DFT (LDA) run on AlCr2B (space group P63/mmc), uniaxially strained by -1.6% along [11-20] finished: atomic volume = 10.7 Å^3/atom
DFT-HSE06 run on Zr2ScAg (space group Pmm2) (remark: doubtful: it includes the strain energy of another functional's geometry) finished: ΔEf = -0.07 eV per atom
PBEsol+DMFT run on MoSi (space group P213) finished: maximum long-time d-shell magnetic moment in the paramagnetic phase = 0.151 μ_B, maximum equal-time d-shell moment = 1.744 μ_B, quasiparticle mass enhancement = 1.118
MACE-MPA-0 (machine-learned potential) run on AlY3O (space group Pm-3m) finished: minimum optical phonon frequency ω_min at the Γ point (imaginary modes negative) = 108.7 cm-1
MS2 run on L1₁-ordered CuPt finished: atomic volume = 13.3 Å^3/atom
DFT-HSE06 run on iron(III) niobate (space group Pnc2) (remark: not the ground state; without LO-TO splitting) finished: highest Γ-point phonon frequency = 861 cm-1; vs measured: FeNbO4 (monoclinic, P2/c): highest zone-centre phonon 818 cm⁻¹ (Ag, highest Raman-active mode, Raman spectroscopy)
r2SCAN+SOC run on In5P2N2Sb (space group Cm) finished: DOS within ~0.4 eV of EF = 0.096 states/eV per atom
HISS run on TaIr (space group I41/amd) finished: atomic volume = 15.7 Å^3/atom; vs measured: TaIr (Pmma): volume 15.47 Å³/atom (diffraction)
DFT-r2SCAN run on orthorhombic iron disulfide, (001) plane strained biaxially by +0.75% finished: atomic volume = 13.6 Å^3/atom; vs measured: unstrained FeS2 (Pnnm): volume 13.61 Å³/atom (diffraction)
DFT-r2SCAN run on Al6Cu2RhPt3 (space group I4mm) finished: theoretical density = 9.824 g cm⁻³, mean nearest-neighbour distance = 2.591 angstrom, unit-cell edge length a = 4.335 angstrom, lattice constant c = 17.58 angstrom, avg. distance from Rh to its 8 NNs = 2.615 angstrom, avg. distance from Pt to its 8 NNs = 2.631 angstrom
DFT-PBEsol run on MgSrNI (space group P-6m2) finished: θD from elastic constants = 264.2 K
mBEEF run on W3Ta (space group Immm), (001) plane strained biaxially by -1% finished: DOS within ~0.2 eV of EF = 0.359 states/eV per atom, average Fermi velocity = 8.358 10⁵ m/s, E_strain = 5.249 meV/atom, mean in-plane stress σ∥ (positive = tensile) = -5.201 GPa
DFT-PBEsol run on Ba2MnZn2Sb2O2 (space group I4/mmm) (remark: without LO-TO splitting) finished: highest Γ-point phonon frequency = 329 cm-1
DFT-PBEsol run on GaNi4Sc (space group Cmmm) finished: polycrystalline longitudinal sound velocity = 6.034 km/s, S-wave velocity of the polycrystalline material = 3.222 km/s, θD from elastic constants = 457.3 K
DFT-PBEsol run on Sc2S (space group P-3m1) finished: resistivity ρ at 300 K = 45.7 μΩ·cm
r2SCAN+D3(BJ) run on PNO2F6 (space group C2/m) (remark: doubtful: two programs disagree under rVV10) finished: atomic volume = 11.7 Å^3/atom
DFT-r2SCAN run on SnTi2PbSrO8 (space group Cm) finished: mh* (harmonic average over directions) = 0.984 m0
PET-OMAD-S (machine-learned potential) run on L12 Ag3Mg (space group Pm-3m) finished: minimum optical phonon frequency ω_min at the Γ point (imaginary modes negative) = 107.8 cm-1
rev-vdW-DF2 run on Na2CaS2 (space group P-3m1) finished: θD from elastic constants = 385.6 K
DFT (LDA) run on ordered Ga0.75Al0.25P0.75Sb0.25 (space group Amm2), using the Ga3AlAs3Sb cell parameters (remark: doubtful: the gap is so narrow that the bands may be crossed or inverted) finished: calculated minimum direct band gap = 0.084 eV
EAM (force field) run on Co9TiTa2 (space group P-3m1), +3% (0001) biaxial strain, out-of-plane dimension fixed finished: E_strain = 29.80 meV/atom, mean in-plane stress σ∥ (positive = tensile) = 11.89 GPa
DFT-r2SCAN run on AgAu3Cs4 (space group Pmm2) finished: calculated electronic band gap = 0.00 eV
DFT-PBEsol run on CuInC4N4 (space group P-43m) finished: minimum optical phonon frequency ω_min at the Γ point (imaginary modes negative) = 63.65 cm-1, average electronic part of the relative permittivity = 2.771, long-wavelength refractive index n∞ averaged over polarisation directions = 1.665, Δn (ne − no) = 0.000
PBE0 run on ordered Cs0.5Rb0.5AlS2 (space group C2) finished: calculated electronic band gap = 5.10 eV